Computed values

β-BiI, [100] axis strained uniaxially by +0.5% by PBE+D3(BJ) → hole effective mass (harmonic mean over directions) 0.644 m_e, energy relative to the unstrained structure 0.041 meV/atom, axial stress under uniaxial loading (tensile positive) 0.070 GPa
ZrTiO4 (space group I-4m2, no. 119), +2% isotropic strain within the (001) plane by DFT (PBEsol) → energy relative to the unstrained structure 8.104 meV/atom, ⟨σ_∥⟩ (tension positive) 5.259 GPa
Sc2Te3, sheet by PET-MAD-S 1.6 (machine-learned potential) → average two-dimensional elastic modulus E_2D 71.23 N/m
tetragonal SnTiO3 (space group P4mm) by HSEsol → calculated bandgap 1.92 eV [measured: SnTiO3 (R-3): band gap = 1.82 eV (powder, diffuse reflectance)]
Ge3C2S2 (space group P3, no. 143), +2% isotropic strain within the (0001) plane by r2SCAN meta-GGA (remark: doubtful: the gap is so narrow that the bands may be crossed or inverted) → calculated minimum direct energy gap 0.248 eV
CoZnSiO4 (space group Imma), +2% biaxial strain in the (100) plane by DFT-LDA → highest spin moment of any atom 2.381 μB
TlSrHg2 (space group Fm-3m, no. 225) by DFT (PBEsol) (remark: doubtful) → volume per atom 26.7 A^3/atom
ScVB4 (space group Pmmm) by DFT (PBE) → unit-cell parameter a 3.051 Å, cell length b 3.277 Å, lattice parameter c 5.291 Å, crystallographic density D_x 4.368 g/cm³, average nearest-neighbor distance 1.955 Å
CdZnSSe (space group Pmm2, no. 25), +1.5% isotropic strain within the (100) plane by MACE-MPA-0 (machine-learned potential) → energy relative to the unstrained structure 3.456 meV/atom, ⟨σ_∥⟩ (tension positive) 1.475 GPa
β-Ti by DFT (PBE) → DOS near E_F (about ±0.2 eV) 2.156 states/eV per atom, Fermi velocity averaged over the Fermi surface 3.107 10⁵ m/s
Cd3H4O5 (space group P-3m1) by r2SCAN+D4 (remark: doubtful) → hole effective mass (harmonic mean over directions) 1.075 m_e
wurtzite BeSe (space group P6_3mc, no. 186), +1.5% isotropic strain within the (0001) plane by r2SCAN meta-GGA → calculated bandgap 3.83 eV [measured: unstrained BeSe (F-43m): band gap = 4.2 eV]
IrCoNiSi6 (space group I4mm), -1.5% biaxial strain in the (001) plane by r2SCAN meta-GGA → DOS near E_F (about ±0.2 eV) 0.276 states/eV per atom
Mo3InSe3 (space group P6_3/m, no. 176) by DFT (PBEsol) → volume per atom 21.2 A^3/atom
CaBe2Ge2-type SrPt2As2, (100) in-plane biaxial strain of -2.4%, no out-of-plane cell relaxation by DFT (PBEsol) → average nearest-neighbor distance 2.608 Å, minimum distance from As to its nearest neighbors 2.414 Å, maximum first-shell bond length around arsenic 2.549 Å
TiTaNbCo9 (space group Amm2), -4.5% uniaxial strain along [001], other dimensions held by PET-OMat-S (machine-learned potential) → energy relative to the unstrained structure 33.08 meV/atom, axial stress under uniaxial loading (tensile positive) -21.20 GPa